Rb2CaNiF6 (P4/mmm) by r2SCAN+U => formation energy -3.2 eV/atom
Al2Se3 (Cmc2_1) by HSE06 hybrid DFT => volume 25 Å³/atom [lab value: Al2Se3 (Cc): volume = 24.63 Å³/atom (diffraction)]
K2Ti2O5 (C2/m) by G0W0@r2SCAN, before the exciton => calculated band gap by G0W0, before the exciton 5.90 eV
TlCl (Fm-3m) by r2SCAN meta-GGA => density 5.98 g/cm³, energy above competing phases 7 meV/atom, cohesive energy 2.86 eV/atom [lab value: density = 6.37 g/cm³ (NaCl structure); TlCl (Pm-3m): cohesive energy = 508 kJ/mol (heats of formation)]
Ca3Er4Rh2Po2 (Imm2), element: F by r2SCAN meta-GGA (remark: 4f levels left out) => mean binding energy of F in the voids 6.15 eV, swelling on filling with F 1.0 %, F atoms taken up per formula unit 1, energy above rivals once filled with F 194 meV per atom, mean binding energy of the F that fills it 6.15 eV
WGe2 (I4/mmm) by r2SCAN meta-GGA => magnetic moment 0.0 μB/atom
LaV2B6 (Immm) by r2SCAN meta-GGA => shear modulus 185 GPa, Young's modulus 433 GPa
GaOBr (Pca2_1) by HSE06 hybrid DFT => calculated least direct gap 3.30 eV
NiC6I2 (R-3m) by r2SCAN+rVV10 (remark: the magnetic order is undecided) => magnetic moment 0.2 μB/atom
ScReC2 (R3m) by r2SCAN meta-GGA => formation energy -0.4 eV/atom
SrTcSbF (P4/nmm) by r2SCAN meta-GGA => volume 21 Å³/atom
RbMnO2 (Pmmn) by a learned potential, which relaxed it where DFT didn't => volume, as a learned potential alone relaxes it 14.25 Å³ per atom, formation energy, as a learned potential alone relaxes it -1.867 eV per atom, energy above rivals, as a learned potential alone relaxes it 80 meV per atom
Tl3PbF5 (I4) by HSE06 hybrid DFT => calculated least direct gap 3.41 eV
Y3Au3Sb4 (I-43d) by HSE06 hybrid DFT => calculated band gap 1.0 eV
cubic perovskite KMnF3 (Pm-3m) by HSE06 hybrid DFT => calculated least direct gap 5.20 eV, density 3.36 g/cm³ [lab value: density = 3.409 g/cm³ (cubic perovskite, 298 K, X-ray density)]
MgTiO3 (R3), without spin polarization by r2SCAN+U => formation energy -3.2 eV/atom [lab value: MgTiO3 (R-3): formation enthalpy = -1570 kJ/mol (298 K, Kubaschewski's thermochemical tables)]
ordered In0.25Ga0.75N (Pmn2_1) by HSE06 hybrid DFT => calculated band gap 2.4 eV [lab value: In0.25Ga0.75N (alloy, wurtzite, P63mc): band gap = 2.71 eV (film, spectroscopic ellipsometry)]
SbN2S2Cl5 (C2/m) by r2SCAN+D4 => magnetic moment 0.0 μB/atom
KWF7 (Cmcm) by HSE06 hybrid DFT => calculated least direct gap 6.15 eV
cubic perovskite CsHgF3 by r2SCAN+rVV10 => density 6.84 g/cm³, energy above competing phases -16 meV/atom, cohesive energy 3.06 eV/atom
CoFeO(PO4) (C2/c), element: Co by PBEsol+U+V => mean U by linear response 7.86 eV, mean V to the ligands by linear response 1.05 eV, d share of the valence-band top by PBEsol+U+V 16 %
ScTi2B2N2 (R-3m) by GGA-PBE => density 4.69 g/cm³, energy above competing phases 31 meV/atom, cohesive energy 6.85 eV/atom, states at Fermi level 0.20 per eV per atom
MnCrSbO6 (P-42_1m) by r2SCAN meta-GGA (remark: the magnetic order is undecided) => largest atomic moment 2.43 μB, magnetisation 0.00 T, size of the spin polarisation at Fermi level 0.0 %, lead of parallel spins over the best other order -3 meV per magnetic atom
Ta2AsTe (R-3m) by r2SCAN+rVV10 => magnetic moment 0.0 μB/atom